formula & space group & case & functional & remark & result & experiment \\
\hline
Y2SeSF2 & P2/c & 2 + 2 superlattice & DFT (PBEsol) & - & cell volume per atom 19.8 A^3/atom & - \\
cubic ReSTe & F$\bar{4}$3m, cubic & - & r2SCAN meta-GGA & - & cell volume per atom 21.7 A^3/atom & volume 21.11 Å³/atom (296 K, diffraction) \\
orthorhombic ordered Sc$_{0.5}$Ga$_{0.5}$N & Pmc2$_1$, orthorhombic & - & DFT (PBEsol) & - & theoretical density 4.673 g/cc; mean nearest-neighbour distance 1.978 Å; a 3.351 Å; unit-cell edge length b 5.921 Å; length of lattice vector c 5.111 Å; average distance from Ga to its 4 nearest neighbors 1.967 Å & - \\
tetragonal Co$_3$Pt & I4/mmm, tetragonal & - & r2SCAN meta-GGA & - & net magnetic moment μ 1.55 μ_B/atom & - \\
monoclinic S$_2$Se$_2$SnZr & C2, monoclinic & 1:1 superlattice & DFT (PBEsol) & - & theoretical electronic band gap 0.93 eV & - \\
orthorhombic ordered PtPdNiAl$_{0.5}$Ga$_{0.5}$ & Pmmm, orthorhombic & 1:1 superlattice & PBEsol+SOC & - & electronic DOS in a window of about ±0.4 eV centered on the Fermi energy 0.888 states/eV per atom; highest spin magnetic moment among all atomic sites 0.250 Bohr magnetons; max. abs. orbital moment on a single atom 0.018 Bohr magnetons & - \\
orthorhombic Cu$_5$Mo$_2$Rh & Amm2, orthorhombic & - & r²SCAN+SOC & doubtful: it includes the strain energy of another functional's geometry & ΔH$_f$ 0.26 eV atom⁻¹ & - \\
Cs2Pb2AsP & R3m & 2 + 2 superlattice & PET-OMAD-S (machine-learned potential) & - & ΔH$_f$ -0.31 eV atom⁻¹ & - \\